DFT results

PET-OMat-S (machine-learned potential) predicts that PdSe2 in P21/c (under 2 GPa) (remark: without LO-TO splitting) has a highest zone-center phonon frequency of 212 cm-1. Experimentally, PdSe2 (orthorhombic puckered pentagonal layered, Pbca) at ambient pressure has a highest zone-centre phonon of 271.5 cm⁻¹ (300 K, Raman). HSE06 hybrid DFT gives Zn2SnSiO6 in R3 (+1.2% biaxial strain in the (11-20) plane) a computed smallest direct gap of 3.850 eV. DFT (PBEsol) gives PbB2Se4 in I422 a mean electronic relative permittivity of 10.08, a long-wavelength refractive index (mean over directions) of 3.175 and a birefringence (extraordinary less ordinary index) of -0.090. PET-OMat-S (machine-learned potential) predicts that V4SiC2S in P-6m2 has a bulk modulus of 186 GPa. r2SCAN meta-GGA predicts that Zn2Al in Cmcm has a computed band gap of 0.00 eV. HSE06 hybrid DFT predicts that TiSi4C5 in I-4 has a computed band gap of 2.69 eV. r2SCAN meta-GGA gives Cs2PdSe2 in Immm a mean electron effective mass of 1.00 m_e. HSE06 hybrid DFT gives InAl2NP2 in Cm a bulk modulus of 104 GPa.